Computed values

According to LDA, the (110) facet of zinc blende GaSb (F4̄3m) (4.3-Å-thick slab) has an ionization potential of 5.0 eV. As measured, it has an ionisation energy of 4.91 eV ((110) face).
According to LDA, a two-dimensional (2D) nanosheet of ZrPCl (P3m1) (1 layer thick) (remark: doubtful) has an ionization potential of 5.9 eV.
At the HSE06 level, the (100) facet of InGa₂Sb₃ (Imm2) (8.8-Å-thick slab) shows an ionization potential of 4.9 eV.
According to r2SCAN, the (112̄0) facet of MgSnCS (R3m) (3.8-Å-thick slab) has an ionization potential of 5.4 eV.